First-principles data

crystal; space group; system; functional; remark; result; measured
BeZnSe₂; P3m1, no. 156; -; GGA-PBE; -; calculated smallest valence-to-conduction band gap at the same k-point 2.113 eV; -
ordered NbWS₀.₅Se₃.₅; P3m1, no. 156; at 4 GPa; r2SCAN+D3(BJ); -; cell volume per atom 19.5 Å³/atom; -
HfW₅N₆; C2/m, no. 12; -; PET-OMat-S (machine-learned potential); -; cell volume per atom 11.1 Å³/atom; -
Ti₂WCN₂; P3m1, no. 156; -; PET-OMAD-S (machine-learned potential); -; cell volume per atom 9.7 Å³/atom; -
hexagonal PtSn; -; under uniaxial strain of +2% in the [112̄0] direction, other dimensions fixed; GGA-PBE; -; "density of states at the Fermi level 0.398 states/eV per atom; ⟨vF⟩ 9.257 10⁵ m/s; E_strain 3.851 meV/atom; uniaxial stress (+ tensile, − compressive) 2.873 GPa"; -
TaTi₂C₂Si; P6̄m2, no. 187; -; LDA; -; ΔEf -0.84 eV atom⁻¹; -
Ga4Se3S; -; sheet, -0.5% biaxial strain in its plane; HSEsol; -; E_vac − E_VBM 6.57 eV; -
ordered W₀.₅Mo₀.₅Si₂; Cmme, no. 67; +1% (010) biaxial strain; CHGNet 0.3.0 (machine-learned potential); -; cell volume per atom 13.8 Å³/atom; -
lithium niobate (LiNbO₃); C2/m, no. 12; uniaxially strained by +0.5% along [010]; r2SCAN+rVV10; -; "E_strain 0.146 meV/atom; uniaxial stress (+ tensile, − compressive) 0.819 GPa"; -
rock-salt thallium chloride; Fm3̄m, no. 225; -; GGA-PBEsol; -; bulk modulus 23 GPa; TlCl (cubic, Pm-3m): bulk modulus = 23.56 GPa
WTaS₃Te; -; nanosheet; r²SCAN; -; electronic density of states near the Fermi level (within about 0.2 eV) 0.358 states/eV per atom; -
ordered InSe₀.₁₂₅S₀.₁₂₅Te₀.₇₅; Cmm2, no. 35; at 2 GPa; PET-MAD-S 1.6 (machine-learned potential); -; cell volume per atom 29.1 Å³/atom; -
rutile HfO2; P42/mnm; -; GGA-PBE; -; cell volume per atom 12.5 Å³/atom; HfO2 (P21/c): volume = 11.53 Å³/atom (diffraction)
BaCa2Bi2; P-3m1; -; HSE06@PBE; -; calculated E_gap 1.60 eV; -
In2GaAlO6; P-6m2; -; GGA-PBEsol; -; "single-crystal elastic constant C33 298.2 GPa; single-crystal elastic constant C44 101.9 GPa; Poisson's ratio from the Hill-averaged bulk and shear moduli 0.311; longitudinal acoustic velocity (polycrystalline average) 6.960 km s⁻¹; polycrystalline shear wave velocity 3.645 km s⁻¹; Debye temperature derived from elastic moduli 541.7 K"; -
Ti₂CdPb; Pmmm, no. 47; +1.5% biaxial (001) strain at constant perpendicular cell length; GGA-PBEsol; -; "electronic density of states near the Fermi level (within about 0.2 eV) 0.852 states/eV per atom; ⟨vF⟩ 3.108 10⁵ m/s; E_strain 5.796 meV/atom; mean in-plane stress σ∥ (positive = tensile) 3.307 GPa"; -
HfZr2N3; P-3m1; -; GGA-PBE; -; "lattice parameter along the a axis 3.236 angstrom; unit-cell parameter c 7.944 angstrom; volumetric mass density 9.290 g/cm3; mean nearest-neighbour distance 2.273 angstrom"; -
2H-tungsten diselenide; -; -; PBE+D3(BJ); -; frequency of the lowest Γ-point optical mode (negative values denote imaginary frequencies) 26.55 cm^-1; -
ordered In₀.₅Al₀.₅Sb₀.₇₅As₀.₂₅; R3m, no. 160; -; GGA-PBEsol; doubtful: it includes the strain energy of another functional's geometry; ΔEf -0.12 eV atom⁻¹; -
silver carbonate (Ag₂CO₃); C2/m, no. 12; -; r²SCAN; -; hole conductivity effective mass (directional harmonic mean) 1.497 mₑ; -
CoAl₂; P3̄m1, no. 164; -; GGA-PBEsol; -; frequency of the lowest Γ-point optical mode (negative values denote imaginary frequencies) 174.5 cm^-1; -
ordered In₀.₅Ga₀.₂₅Al₀.₂₅As₀.₅P₀.₅; Pmm2, no. 25; [100], [010] shear strain component = +4.5%; PET-OMat-S (machine-learned potential); -; "E_strain 3.632 meV/atom; shear stress 1.028 GPa"; -
NbW3Se5Te3; Cm; +1% biaxial strain in the (100) plane; PBE+D3(BJ); -; "lattice parameter along the a axis 26.52 angstrom; lattice parameter b 3.433 angstrom; unit-cell parameter c 5.946 angstrom; volumetric mass density 8.952 g/cm3; mean nearest-neighbour distance 2.595 angstrom; distance from tellurium to the closest atom in its first coordination shell 2.716 angstrom"; -
MgSnAl₄O₈; F4̄3m, no. 216; -; SevenNet-l3i5 (machine-learned potential); -; cell volume per atom 10.9 Å³/atom; -